Calculated properties

Compound; Space group; Theory; Result; observed
RhNi2Ba2; R-3m, rhombohedral; r2SCAN+rVV10; "hyperbolic bandwidth 0.00 eV; average imaginary part of the interband relative permittivity (800–2500 nm) 25"; -
PtNaCsSb2; Cmcm, orthorhombic; r2SCAN+rVV10 shifted to the HSE06 gap; "refractive index along the a axis at 589 nm 3.34; refractive index n_b at 589 nm 3.63; n (E ∥ c, λ = 589 nm) 3.80"; -
Y2O2S; P63/mmc; r²SCAN; "S-site V_zz 1.86 ×10²¹ V/m²; sulfur electric field gradient (EFG) asymmetry parameter 0.00; magnitude of e²qQ/h at the S site 3.12 MHz; highest ν_NQR(S) 1.56 MHz"; -
NiLa2Ca; Cmcm, orthorhombic; r²SCAN; "absorption cross section per unit volume of a small sphere in water from 400 to 700 nm 20 μm²/μm³; absorption cross section per unit volume of a small sphere in water from 700 to 1350 nm 5.6 μm²/μm³"; -
V2Ca3Si3O12; P-1, triclinic; r2SCAN+U; atomic volume 11.0 Å³/atom; -
TlTiO5P; Pnna, orthorhombic; r²SCAN; atomic volume 13.8 Å³/atom; TlTiO5P (Pna21): volume = 13.72 Å³/atom (293 K, diffraction)
CuPd6Sb; P4/mmm, tetragonal; r²SCAN; ΔH_f -0.22 eV per atom; -
KCaCO3F; P-6m2, hexagonal; HSE; "calculated smallest direct gap 6.17 eV; calculated energy gap including spin-orbit interaction 6.17 eV"; -
NiTi4Si4; Pnma, orthorhombic; r²SCAN; DOS at the Fermi level 0.56 per eV per atom; -
SnZrS3; Pnma, orthorhombic; r2SCAN+rVV10; "density-of-states mass of conduction electrons 2.8 mₑ; N_c at 300 K 1.2e+20 cm⁻³; gap to the next-higher conduction band 0.00 eV; hole effective mass m_h* 0.83 mₑ; hole density-of-states effective mass 1.2 mₑ; N_V (300 K) 3.5e+19 cm⁻³"; -
RbCuThS3; Cmcm; r2SCAN+rVV10; electron band mass 1.10 mₑ; -
In8AgSr2; P4/mmm, tetragonal; r²SCAN; "mean net atomic charge of Sr from Bader analysis 1.25 e; mean net atomic charge of Ag from Bader analysis -0.57 e; mean net atomic charge of In from Bader analysis -0.24 e"; -